First-principles data

Sr2MgIr4Sb3 [#115] was studied in r2SCAN, where its length of lattice vector a equals 4.376 Å and its c-axis length equals 11.19 Å.
Within PBEsol, ScRuPb2O6 [#14] (remark: not the ground state) is found to have a length of lattice vector a of 5.665 Å, a cell parameter along the b axis of 5.624 Å and a c-axis length of 9.728 Å.
ordered YPt2Ge1.5Si0.5 [#115] was studied in r2SCAN, where its length of lattice vector a equals 4.257 Å and its c-axis length equals 9.990 Å.
Within r2SCAN, Ti4WCo3 [P4/mmm] is found to have a length of lattice vector a of 3.037 Å, a c-axis length of 11.87 Å, a mass density of 8.380 g/cm3, an avg. NN distance rNN of 2.588 Å and an average distance d_avg from W to the 8 nearest atoms of 2.670 Å.
Mn2CoSb [#216] was studied in r2SCAN (remark: doubtful: the cell may not be fully relaxed), where its length of lattice vector a equals 6.000 Å. As measured, Mn2CoSb (F-43m) has a = 5.904 Å (polycrystal, powder XRD).
Within HSE06, silicon incorporated on the arsenic sublattice (SiAs) in H2InAsO5 [#2] (substituted fraction x = 1/4) is found to have a length of lattice vector a of 5.577 Å, a cell parameter along the b axis of 5.665 Å, a c-axis length of 6.816 Å, a doped-site bond distance d_avg, averaged over the 4 nearest neighbours of 1.636 Å and a relative change in mean atomic volume of -0.767 %.
Within HSE06, HfVO4 [#12] is found to have a length of lattice vector a of 12.68 Å, a cell parameter along the b axis of 3.859 Å and a c-axis length of 6.641 Å.
Within HSE06, Rb2Hg2SnI4 [#139] is found to have a length of lattice vector a of 9.056 Å, a c-axis length of 9.219 Å, a mass density of 5.265 g/cm3, an avg. NN distance rNN of 3.270 Å and a smallest interatomic separation of 3.015 Å.
Within r2SCAN, Sr3CaAl8 [R3m] is found to have a length of lattice vector a of 5.788 Å and a c-axis length of 28.37 Å.
AgZn4 [#12] was studied in r2SCAN, where its length of lattice vector a equals 8.703 Å, its cell parameter along the b axis equals 3.871 Å and its c-axis length equals 6.154 Å.
Ti substituting for Al (site 6 of 6) in Al6As5Sb [P3m1] (1 in 24) was studied in r2SCAN, where its length of lattice vector a equals 4.080 Å, its c-axis length equals 20.00 Å, its doped-site bond distance d_avg, averaged over the 4 nearest neighbours equals 2.520 Å and its relative change in mean atomic volume equals 0.469 %.
LaIr4Ge6 [#121] was studied in r2SCAN, where its length of lattice vector a equals 6.690 Å, its c-axis length equals 8.940 Å, its mass density equals 11.15 g/cm3, its avg. NN distance rNN equals 2.501 Å and its smallest interatomic separation equals 2.406 Å.
CaY2ZrAs4 [#10] was studied in r2SCAN, where its length of lattice vector a equals 6.996 Å, its cell parameter along the b axis equals 4.057 Å and its c-axis length equals 7.072 Å.
Te substituting for V in ilmenite-type CuVO3 [R-3] (1 in 8) was studied in r2SCAN, where its length of lattice vector a equals 4.987 Å, its c-axis length equals 14.12 Å, its doped-site bond distance d_avg, averaged over the 3 nearest neighbours equals 1.939 Å and its relative change in mean atomic volume equals 2.794 %.
Hafnium incorporated on the niobium sublattice (HfNb) in LaNb2Fe9 [#12] (substituted fraction x = 1/6) was studied in PBEsol, where its length of lattice vector a equals 8.395 Å, its cell parameter along the b axis equals 4.846 Å, its c-axis length equals 8.334 Å, its doped-site bond distance d_avg, averaged over the 16 nearest neighbours equals 2.877 Å and its relative change in mean atomic volume equals 0.708 %.
Niobium incorporated on the titanium sublattice (NbTi) (site 2 of 3) in Ti5Cu3 [#123] (substituted fraction x = 1/20) was studied in r2SCAN, where its length of lattice vector a equals 2.902 Å, its c-axis length equals 14.25 Å, its doped-site bond distance d_avg, averaged over the 12 nearest neighbours equals 2.826 Å and its relative change in mean atomic volume equals 0.381 %.
Ga substituting for Ge in Mg2Ir5B2Ge [P4/mbm] (1 in 4) was studied in r2SCAN, where its length of lattice vector a equals 9.399 Å, its c-axis length equals 2.925 Å, its doped-site bond distance d_avg, averaged over the 8 nearest neighbours equals 2.586 Å and its relative change in mean atomic volume equals -0.018 %.
MgRhPdZn [#216] was studied in r2SCAN, where its length of lattice vector a equals 6.100 Å.
Vanadium incorporated on the titanium sublattice in a sheet of HfTi2Te6 (substituted fraction x = 1/8) was studied in r2SCAN, where its length of lattice vector a equals 6.675 Å, its vertical distance between the top and bottom atoms equals 3.503 Å, its doped-site bond distance d_avg, averaged over the 6 nearest neighbours equals 2.811 Å and its change in the in-plane area per atom equals -1.120 %.
BaZrAs2O8 [#147] was studied in r2SCAN, where its length of lattice vector a equals 5.314 Å and its c-axis length equals 7.693 Å.
Within r2SCAN, W3MoRu12 [Pmm2] is found to have a length of lattice vector a of 4.339 Å, a cell parameter along the b axis of 5.467 Å and a c-axis length of 9.462 Å.
Within PBEsol, copper incorporated on the vanadium sublattice (Cu_V) in orthorhombic V2O5 [#59] (substituted fraction x = 1/8) is found to have a length of lattice vector a of 3.554 Å, a cell parameter along the b axis of 11.55 Å, a c-axis length of 4.226 Å, a doped-site bond distance d_avg, averaged over the 5 nearest neighbours of 1.871 Å and a relative change in mean atomic volume of -2.543 %.
Ti2NbPd8 [#2] was studied in r2SCAN, where its length of lattice vector a equals 3.961 Å, its cell parameter along the b axis equals 6.387 Å and its c-axis length equals 7.265 Å.
Substitutional beryllium (BeGe) in Ge [#164] (substituted fraction x = 1/36) was studied in r2SCAN, where its length of lattice vector a equals 3.969 Å, its c-axis length equals 6.582 Å and its doped-site bond distance d_avg, averaged over the 4 nearest neighbours equals 2.256 Å.
Within r2SCAN, SnSi6C [#1] is found to have a length of lattice vector a of 3.711 Å, a cell parameter along the b axis of 6.422 Å and a c-axis length of 6.595 Å.
PtCu2 [#141] was studied in r2SCAN, where its length of lattice vector a equals 3.709 Å, its c-axis length equals 22.40 Å, its mass density equals 13.89 g/cm3, its avg. NN distance rNN equals 2.588 Å and its smallest interatomic separation equals 2.581 Å.
Within r2SCAN, Hf6PtAl2 [#189] is found to have a length of lattice vector a of 7.912 Å and a c-axis length of 3.345 Å. Experimentally, it has a = 7.905, c = 3.344 Å (polycrystal, X-ray powder diffraction).
Within r2SCAN, Pd substituting for Cu in CuO [P42/mmc] (1 in 16) is found to have a length of lattice vector a of 2.906 Å, a c-axis length of 5.135 Å, a doped-site bond distance d_avg, averaged over the 4 nearest neighbours of 2.028 Å and a relative change in mean atomic volume of 1.005 %.
Within PBEsol, ordered SnS0.25Se0.5Te0.25 [#99] is found to have a length of lattice vector a of 4.246 Å, a c-axis length of 12.07 Å, a mass density of 6.048 g/cm3, an avg. NN distance rNN of 2.835 Å and an average distance d_avg from Sn to the 5 nearest atoms of 2.972 Å.
Within r2SCAN, Sr2In2Al [#12] is found to have a length of lattice vector a of 11.99 Å, a cell parameter along the b axis of 4.840 Å, a c-axis length of 12.04 Å, a mass density of 4.648 g/cm3, an avg. NN distance rNN of 3.084 Å and an angle between the a and c axes of the conventional cell of 118.0 degrees.
Within r2SCAN, FeAsO4 [#2] is found to have a length of lattice vector a of 5.301 Å, a cell parameter along the b axis of 5.397 Å and a c-axis length of 6.509 Å.
Within r²SCAN+D3(BJ), InGa5Se2S4 [#8] is found to have a length of lattice vector a of 16.01 Å, a cell parameter along the b axis of 3.688 Å and a c-axis length of 11.59 Å.